When trigonal Ca₂PbBr₆ (P3̄m1, #164) is calculated with SevenNet-0 (machine-learned potential), the B_0 is 32 GPa.

When rhombohedral Fe₂Co₃Pd₃ (R3̄m, #166) is calculated with SevenNet-0 (machine-learned potential), the B_0 is 189 GPa.

When BC8 silicon is calculated with DFT (PBEsol), the B_0 is 90 GPa. In experiments on it, the bulk modulus is 117 GPa (Si-III (bc8), pressure derivative fixed at 5, compression).

We ran DFT-LDA on ZnCdSeTe (P3m1) and found that its B_0 is 55 GPa.

When orthorhombic BaCaAg₂Si₂ (Pmm2, #25) is calculated with PET-MAD-S 1.6 (machine-learned potential), the B_0 is 51 GPa.

We ran MACE-MPA-0 (machine-learned potential) on tetragonal Al₄P₃As (I4̄2m, #121) and found that its B_0 is 95 GPa.

We ran PET-OMAD-S (machine-learned potential) on In2AlBSb4 (Cm) and found that its B_0 is 51 GPa.

When D022 titanium trialuminide is calculated with DFT (r2SCAN), the B_0 is 116 GPa. As measured, it has a bulk modulus of 97 GPa (ultrasonic pulse echo).

We ran MACE-MPA-0+D3(BJ) (machine-learned potential) on tetragonal Al₂TeO₆ (P4̄2₁m, #113) and found that its B_0 is 197 GPa.

We ran DFT (PBE) on rhombohedral InAlO₃ (R3̄c, #167) and found that its B_0 is 181 GPa.

When cubic Pt₃Ge (Pm3̄m, #221) (on the lattice of Pt3Sn) is calculated with DFT (PBEsol), the B_0 is 162 GPa.

We ran optB88-vdW on hexagonal TaReTe₄ (P6̄m2, #187) and found that its B_0 is 37 GPa.

We ran DFT (PBEsol) on rhombohedral K₄SnP₂ (R3̄m, #166) and found that its B_0 is 16 GPa.

When antiperovskite Sc₃SnC is calculated with DFT (PBEsol), the B_0 is 110 GPa.

When tetragonal Cs₃PtO₂ (P4₂/mnm, #136) is calculated with MACE-MPA-0 (machine-learned potential), the B_0 is 26 GPa.

We ran EAM (force field) on trigonal Pt₂NiCu₃ (P3̄m1, #164) and found that its B_0 is 156 GPa.

We ran GFN1-xTB (tight binding) on Ga2PAs (P3m1) and found that its B_0 is 63 GPa.

When tetragonal WRu₂Co (P4/mmm, #123) is calculated with MACE-MPA-0 (machine-learned potential), the B_0 is 312 GPa.

When trigonal HgMgS₂ (P3m1, #156) is calculated with PET-OMat-S (machine-learned potential), the B_0 is 53 GPa.

When tetragonal ZrO₂ (zirconia) (I4/m, #87) is calculated with DFT (PBEsol), the B_0 is 105 GPa. Measurements on ZrO2 (phase not stated) find a bulk modulus of 212 GPa.

We ran DFT (PBE) on tetragonal BaMg₄Si₃ (P4/mmm, #123) and found that its B_0 is 52 GPa.

We ran PET-OMat-S (machine-learned potential) on cubic TiCo₂Hg (Fm3̄m, #225) (on the lattice of TiCo2Sn) and found that its B_0 is 149 GPa.

When AuBe (Pm-3m) is calculated with PET-OMat-S (machine-learned potential), the B_0 is 138 GPa.

When Ga2AlAs2Bi (I-4m2) (on the lattice of Ga2AlAs2Sb) is calculated with PET-MAD-S 1.6 (machine-learned potential), the B_0 is 67 GPa.

We ran DFT (PBEsol) on wurtzite aluminum antimonide (P6₃mc, #186) and found that its B_0 is 54 GPa. Experimentally, AlSb (zincblende, F-43m) has a bulk modulus of 58.2 GPa.

We ran SevenNet-l3i5 (machine-learned potential) on orthorhombic ZrTi₃Si₄ (Pmmm, #47) and found that its B_0 is 119 GPa.

We ran MACE-MPA-0 (machine-learned potential) on tetragonal Mn₂GaAlGe₂ (P4mm, #99) and found that its B_0 is 100 GPa.

We ran DFT (PBE) on K2LaScTe4 (C2/m) and found that its B_0 is 27 GPa.

We ran DFT (PBEsol) on vacancy-ordered double perovskite cesium platinum iodide and found that its B_0 is 11 GPa.

When monoclinic ScGa₂Al₃N₆ (Cm, #8) is calculated with PET-OMat-S (machine-learned potential), the B_0 is 171 GPa.

When YSi2TaO8 (I-4m2) is calculated with SevenNet-l3i5 (machine-learned potential), the B_0 is 207 GPa.

When NbTiAl10 (R-3) is calculated with PET-OMAD-S (machine-learned potential), the B_0 is 94 GPa.